{"formula": "wurtzite cadmium telluride", "sg": "#186", "case": "(112̄0) face, 9.3 Å thick film", "xc": "GGA-PBE", "E_vac − E_CBM [eV]": 3.85, "experiment": "CdTe (F-43m): electron affinity 4.5 eV (300 K)"}
{"formula": "TiSSe", "case": "sheet", "xc": "r²SCAN", "vacuum work function [eV]": 5.47}
{"formula": "HfTi2N3", "sg": "I4/mmm", "xc": "GGA-PBEsol", "remark": "without LO-TO splitting", "top zone-centre optical mode [cm^-1]": 621}
{"formula": "Ge₄Te₃Se", "case": "sheet", "xc": "GGA-PBE", "mean NN distance [Å]": 2.657, "separation of the outermost nuclei along the surface normal [Å]": 3.082, "a [Å]": 8.363, "unit-cell edge length b [Å]": 8.708, "average bond length from Se to its 3 closest atoms [Å]": 2.607, "average bond length from Te to its 3 closest atoms [Å]": 2.835}
{"formula": "Ge₃Si", "sg": "#160", "case": "(112̄0) face, hydrogen-terminated film, 5.9 Å thick", "xc": "LDA", "slab thickness between the outermost non-H nuclei [Å]": 3.920, "closest contact distance among atoms other than hydrogen [Å]": 2.373}
{"formula": "BN (boron nitride)", "sg": "#36", "case": "at a (112̄0) biaxial strain of +1.6%", "xc": "GGA-PBE", "calculated maximum bandgap in the neighbourhood of the Fermi energy [eV]": 5.171, "calculated energy gap between occupied and unoccupied states [eV]": 5.171, "experiment": "unstrained BN (hexagonal layered, P63/mmc): band gap 6.08 eV (two-photon excitation spectroscopy)"}
{"formula": "ReMoWO₉", "sg": "#156", "xc": "LDA", "E_f [eV/atom]": -2.23}
{"formula": "diamond (carbon)", "case": "(110) face, hydrogen-terminated film, 6.3 Å thick", "xc": "HSE06@PBE", "E_vac − E_CBM [eV]": 0.85}
{"formula": "cubic indium nitride", "xc": "GGA-PBE", "atomic volume [Å³/atom]": 16.0, "experiment": "InN (P63mc): volume 15.39 Å³/atom (diffraction)"}
{"formula": "α-NaFeO2-type SrHfN2", "sg": "R-3m", "case": "(11-20) surface, 4.9 Å film", "xc": "PW91", "remark": "doubtful: it includes the strain energy of another functional's geometry", "γ_surf [J m-2]": 1.95}
{"formula": "RuTeSe", "sg": "Pmn21", "xc": "GGA-PBEsol", "a [Å]": 3.892, "unit-cell edge length b [Å]": 6.163, "c-axis length [Å]": 5.058}
{"formula": "Nb₅Sb₄", "sg": "#87", "case": "neutral point defect Hᵢ, 27 atoms/cell", "xc": "GGA-PBE", "DOS near EF (about ±0.4 eV) [states/eV per atom]": 0.455}
{"formula": "TiV₄Si₃", "sg": "#140", "case": "(101) face, 6.3 Å thick film", "xc": "GGA-PBE", "vacuum work function [eV]": 4.03}
{"formula": "HfRe₂", "sg": "#194", "case": "(101̄0) face, 9.0 Å thick film", "xc": "GGA-PBEsol", "DOS near EF (about ±0.2 eV) [states/eV per atom]": 0.966}
{"formula": "Pb₃SeTe₂", "sg": "#139", "case": "(110) face, 12.7 Å thick film", "xc": "PBE+rVV10L", "remark": "doubtful: it includes the strain energy of another functional's geometry", "γ_surf [J m-2]": 0.28}
{"formula": "KNaMn₂Fe₂As₄", "sg": "#35", "xc": "SevenNet-0 (machine-learned potential)", "atomic volume [Å³/atom]": 19.6}
{"formula": "Al₃In", "sg": "#139", "case": "(100) face, 10.5 Å thick film", "xc": "GGA-PBE", "γ_surf [J m-2]": 0.63}
{"formula": "Ge₃C", "sg": "#160", "case": "neutral point defect V_{C}, 28 atoms/cell", "xc": "GGA-PBE", "DOS near EF (about ±0.4 eV) [states/eV per atom]": 0.189}
{"formula": "OsSe2", "case": "(001) film, about 9 Å thick, with Te for the outermost Se", "xc": "GGA-PBEsol", "E_vac − E_CBM [eV]": 4.40}
{"formula": "CoB (cobalt monoboride)", "sg": "#62", "case": "(001) face, 3.9 Å thick film", "xc": "GGA-PBE", "remark": "doubtful: it includes the strain energy of another functional's geometry", "γ_surf [J m-2]": 3.01}
{"formula": "2H-aluminum phosphide", "case": "point defect Si_{P}, 1-in-18 replacement", "xc": "PW91", "remark": "doubtful: it includes the strain energy of another functional's geometry", "substitution energy [eV]": 2.69}
{"formula": "stannite-type CZTSe", "case": "point defect Te_{Se}, 1-in-20 replacement", "xc": "r²SCAN", "remark": "doubtful: it includes the strain energy of another functional's geometry", "substitution energy [eV]": 0.51}
{"formula": "SiAl₂", "sg": "#164", "case": "(101̄0) face, 7.4 Å thick film", "xc": "GGA-PBE", "γ_surf [J m-2]": 0.79}
{"formula": "CuAl2-type Ta2Ni", "sg": "I4/mcm", "case": "(101) surface, 7.7 Å film", "xc": "r²SCAN", "remark": "doubtful: it includes the strain energy of another functional's geometry", "γ_surf [J m-2]": 2.96}